First-principles data

## ferroelectric LiTaO₃ (No. 161), silicon-on-oxygen substitution, 1 in every 24 substituted
r2SCAN0 results
calculated widest band gap in the vicinity of the Fermi level: 3.091 eV
calculated ε(lowest unoccupied) − ε(highest occupied): 2.025 eV
experiment: undoped LiTaO3 (R3c): band gap = 4.53 eV (powder, diffuse reflectance)

## BaHfS₃ (No. 65), oxygen-on-sulfur substitution (6-fold site), 1 in every 18 substituted
WC results
remark: doubtful: it includes the strain energy of another functional's geometry
substitution energy E_sub: -2.60 eV

## Li4CuNCl2 (Immm)
PET-MAD-S 1.6+D3(BJ) (machine-learned potential) results
ΔE_f: -1.25 eV/atom

## LaPdAgSn₂ (No. 129), neutral tin monovacancy (4-fold site), vs. pure elements, 30 atoms/cell
GGA-PBEsol results
ΔE_f: 2.12 eV

## CrTi₂MoN₄ (No. 156), cobalt-on-chromium substitution, 1 in every 4 substituted
HSE results
D(E) averaged from about 0.4 eV below to about 0.4 eV above E_F: 0.259 states/eV per atom
spin polarization P close to the Fermi level: 2.27 %
total spin moment per cell: 8.229 μB
maximum atom-resolved spin moment: 2.277 μB

## MoSi2-type Cr₂Al, rhodium-on-chromium substitution, 1 in every 18 substituted
LAK results
remark: doubtful: it includes the strain energy of another functional's geometry
substitution energy E_sub: -1.43 eV

## Ag2RhBr6 (P-31m), neutral Br vacancy, 27-atom cell
DFT-LDA results
D(E) averaged from about 0.4 eV below to about 0.4 eV above E_F: 0.659 states/eV per atom

## YLuInSc₃Pd₆ (No. 44)
r²SCAN results
D(E) averaged from about 0.4 eV below to about 0.4 eV above E_F: 0.550 states/eV per atom
modulus of rigidity (Hill average): 35.57 GPa
E_VRH: 96.67 GPa
mixing enthalpy with respect to Immm YLu₂Sc₃Pd₆ and Immm YIn₂Sc₃Pd₆: 9.191 meV/atom
ν (Hill average): 0.359
polycrystalline longitudinal elastic wave velocity v_l: 4.353 km/s

## Sb10Se3 (R-3m), neutral Sb vacancy (site 2 of 5), 52-atom cell, Sb-rich
rVV10 results
ΔE_f: 1.51 eV

## V₇Ir (No. 139), neutral vanadium-on-iridium antisite defect, 32 atoms per supercell
r2SCAN+rVV10+SOC results
D(E) averaged from about 0.4 eV below to about 0.4 eV above E_F: 1.146 states/eV per atom

## Heusler HfPd₂Sn (No. 225), (110) surface plane, 6.9 Å thick layer
GGA-PBEsol results
D(E) averaged from about 0.2 eV below to about 0.2 eV above E_F: 0.744 states/eV per atom

## Cs₄Au₃Ag (No. 25), palladium-on-silver substitution, 1 in every 4 substituted
GGA-PBEsol results
calculated ε(lowest unoccupied) − ε(highest occupied): 0.000 eV

## Ga₄SiO₈ (No. 12), (001) surface plane, 15.1 Å thick layer
HSE results
nearest-neighbor distance averaged over all atoms: 1.817 Å
z_max − z_min of the slab's atomic positions: 14.39 Å
shortest nearest-neighbor distance: 1.725 Å

## SrSiO₃ (No. 33), germanium-on-silicon substitution, 1 in every 8 substituted
MACE-MPA-0 (machine-learned potential) results
substitution energy E_sub: 3.55 eV

## Ru₂Co₃Ni₂ (No. 8), neutral cobalt-on-nickel antisite defect (next to 6 Co, 2 Ni and 4 Ru), 28 atoms per supercell
r²SCAN results
D(E) averaged from about 0.4 eV below to about 0.4 eV above E_F: 0.993 states/eV per atom
spin polarization P close to the Fermi level: -32.31 %
total spin moment per cell: 40.68 μB
maximum atom-resolved spin moment: 2.085 μB

## Ti₃Ni₄As₄ (No. 121), neutral nickel-on-titanium antisite defect (site 2 of 2), 33 atoms per supercell
r²SCAN results
total spin moment per cell: 2.002 μB
maximum atom-resolved spin moment: 0.967 μB